DFT results

| compound | symmetry | system | method | remark | formation energy from the elements [eV per atom] | lab value |
|---|---|---|---|---|---|---|
| orthorhombic ordered Si$_{0.5}$Ge$_{0.5}$ | Amm2, #38 | - | MACE-MPA-0 (machine-learned potential) | - | 0.01 | - |
| orthorhombic BiSbO$_4$ | Cmmm, #65 | - | GGA-PBE | - | -1.27 | - |
| SnPt$_3$S$_2$Se$_6$ | - | sheet | TPSS | doubtful: it includes the strain energy of another functional's geometry | -0.35 | - |
| tetragonal SnCO$_4$ | I$\bar{4}$, #82 | - | PBE+D3 | doubtful: it includes the strain energy of another functional's geometry | -1.10 | - |
| rhombohedral ordered AlP$_{0.5}$As$_{0.5}$ | R3m, #160 | - | LDA | doubtful: it includes the strain energy of another functional's geometry | -0.52 | - |
| Cs3P2Br9 | P-3m1 | - | SevenNet-0 (machine-learned potential) | - | -1.09 | - |
| HfZrGeSiO8 | I-4 | - | GGA-PBE | - | -2.77 | - |
| CdCl2-type MgCl$_2$ | - | - | LDA | doubtful: it includes the strain energy of another functional's geometry | -2.09 | formation enthalpy -644 kJ/mol (298 K) |
| B2 ScAg | Pm$\bar{3}$m, #221 | - | GGA-PBEsol | - | -0.31 | formation enthalpy -52.5 kJ/mol |
| orthorhombic NiAs | Cmc2$_1$, #36 | - | r²SCAN | doubtful: it includes the strain energy of another functional's geometry | -0.30 | NiAs (hexagonal, P63/mmc): formation enthalpy -72 kJ/mol (298 K) |
| trigonal Co$_3$Ag$_3$Cu$_3$In$_2$Pd | P3m1, #156 | - | MS2 | doubtful: it includes the strain energy of another functional's geometry | 0.13 | - |
| monoclinic ordered Hf$_{0.5}$Ti$_{0.5}$Si | P2$_1$/m, #11 | - | PET-MAD-S 1.6 (machine-learned potential) | - | -0.81 | - |
| monoclinic Sr$_4$AlTaO$_8$ | C2/m, #12 | - | r²SCAN | - | -3.25 | - |
| rhombohedral ordered InP$_{0.4}$As$_{0.6}$ | R3m, #160 | - | GGA-PBE | - | -0.23 | - |
| TaNbCN | Pmm2 | - | GGA-PBEsol | - | -0.93 | - |
| K4Na2Al2AsP3 | Cm | - | PET-OMat-S (machine-learned potential) | - | -0.57 | - |
| NaLiMgC2O6 | R3 | - | SevenNet-0 (machine-learned potential) | - | -1.96 | - |
| triclinic Na$_3$Y$_3$Se$_2$S$_4$ | P$\bar{1}$, #2 | - | rVV10 | doubtful: it includes the strain energy of another functional's geometry | -1.93 | - |
| tetragonal LaCuOS | P4/nmm, #129 | - | r²SCAN | - | -2.31 | - |
| cubic MnCoFe$_4$O$_8$ | F$\bar{4}$3m, #216 | - | GGA-PBEsol | doubtful | -1.25 | - |
| orthorhombic Mo$_2$WAl | Imm2, #44 | - | PET-MAD-S 1.6 (machine-learned potential) | - | -0.09 | - |
| trigonal K$_3$Mg$_2$CdF$_9$ | P$\bar{3}$m1, #164 | - | GGA-PBEsol | - | -2.99 | - |
| monoclinic ordered Sc$_{0.6}$In$_{0.4}$N | C2/m, #12 | - | SCAN | doubtful: it includes the strain energy of another functional's geometry | -1.26 | - |
| Ir4Al3Ga | Im-3m | - | r2SCAN+rVV10 | - | -0.90 | - |
| orthorhombic Ag$_3$Cu$_2$AuIn$_2$ | Pmm2, #25 | - | optB88-vdW | - | 0.15 | - |
| trigonal AlAsO$_4$ | P3$_1$21, #152 | - | GGA-PBE | - | -1.98 | formation enthalpy -1431.1 kJ/mol (298.15 K) |
| rhombohedral MnGeCl$_6$ | R3, #146 | - | GGA-PBEsol | doubtful: it includes the strain energy of another functional's geometry | -0.93 | - |
| Sb2Te3 | R-3m | - | PBE+D3(BJ) | - | -0.13 | formation enthalpy -56.5 kJ/mol, or -0.117 eV/atom (rhombohedral, 298 K) |
| monoclinic Ta$_5$Sb$_2$As$_2$ | C2/m, #12 | - | LDA | doubtful: it includes the strain energy of another functional's geometry | -0.40 | - |
| Cs4HfZrBr12 | R-3m | - | GGA-PBE | doubtful: it includes the strain energy of another functional's geometry | -2.08 | - |
| tetragonal NaLiCu$_2$Se$_2$ | P4mm, #99 | - | LAK | doubtful: it includes the strain energy of another functional's geometry | -0.70 | - |
| WC-type NbN | P$\bar{6}$m2, #187 | - | optB88-vdW | doubtful: it includes the strain energy of another functional's geometry | -1.36 | NbN (phase not stated): formation enthalpy -236.4 kJ/mol (298.15 K) |